Benchmark for SbAsF8 (P21/m)

### Volume
| source | value | notes |
|---|---|---|
| r²SCAN+D4 | 14.41 Å³/atom | calculated |
| r²SCAN+rVV10 | 14.8 Å³/atom | calculated |
| measured | 15.48 Å³/atom | diffraction |